Calculated properties

Crystal & Symmetry & System & Method & Remark & Result & expt. \\
\hline
orthorhombic LFP & Pnma, No. 62 & +0.5% [100] uniaxial strain & DFT (PBEsol) & not the ground state & lattice parameter a 10.28 Å; b-axis length 5.958 Å; lattice parameter c 4.674 Å; density 3.660 g/cm³; average distance from each atom to its closest neighbor 1.695 Å; shortest P–neighbor distance in the first coordination shell 1.533 Å & LiFePO4 (olivine, Pnma): a = 4.695, b = 10.319, c = 6.003 Å (powder, 300 K, Pbnm setting, X-ray diffraction, on the paper's own axes); unstrained LiFePO4 (Pnma): density 3.5 g/cm³ \\
hexagonal GaSc$_5$N$_6$ & P-6m2, No. 187 & - & r2SCAN meta-GGA & - & lattice parameter a 3.681 Å; lattice parameter c 13.40 Å; density 3.997 g/cm³; average distance from each atom to its closest neighbor 2.126 Å; shortest N–neighbor distance in the first coordination shell 2.125 Å; longest N bond length in the first coordination shell 2.278 Å & - \\
orthorhombic HfTiGe$_2$ & Cmmm, No. 65 & +3% [010] uniaxial strain & DFT (PBE) & - & lattice parameter a 3.839 Å; b-axis length 5.008 Å; lattice parameter c 7.479 Å; density 8.583 g/cm³; average distance from each atom to its closest neighbor 2.649 Å; shortest Hf–neighbor distance in the first coordination shell 2.743 Å & - \\
In2Ga2SSe3 & R3m & - & PBE+D3(BJ) & - & lattice parameter a 3.852 Å; lattice parameter c 48.47 Å; density 5.104 g/cm³; average distance from each atom to its closest neighbor 2.542 Å; shortest Se–neighbor distance in the first coordination shell 2.501 Å; longest Se bond length in the first coordination shell 2.622 Å & - \\
orthorhombic Ga$_3$AlAs$_4$ & Amm2, No. 38 & at 8 GPa & DFT (PBE) & - & lattice parameter a 3.945 Å; b-axis length 7.882 Å; lattice parameter c 11.13 Å; density 5.144 g/cm³; average distance from each atom to its closest neighbor 2.409 Å; shortest Al–neighbor distance in the first coordination shell 2.403 Å & - \\
HfTi4V2N7 & R3m & -2.25% biaxial strain in the (0001) plane & DFT (PBEsol) & - & lattice parameter a 2.920 Å; lattice parameter c 51.78 Å; density 7.425 g/cm³; average distance from each atom to its closest neighbor 2.076 Å; shortest Hf–neighbor distance in the first coordination shell 2.184 Å; longest Hf bond length in the first coordination shell 2.184 Å & - \\
tetragonal BaPbTi$_2$O$_6$ & I4mm, No. 107 & ε$_{biax}$ = +1.6% in the (001) plane & DFT (PBEsol) & - & lattice parameter a 5.642 Å; lattice parameter c 8.033 Å; density 6.965 g/cm³; average distance from each atom to its closest neighbor 2.058 Å; shortest Ba–neighbor distance in the first coordination shell 2.760 Å; longest Ba bond length in the first coordination shell 2.907 Å & - \\
CoRhBO4 & Pnma & - & PBE+U & - & lattice parameter a 10.16 Å; b-axis length 5.998 Å; lattice parameter c 4.461 Å & - \\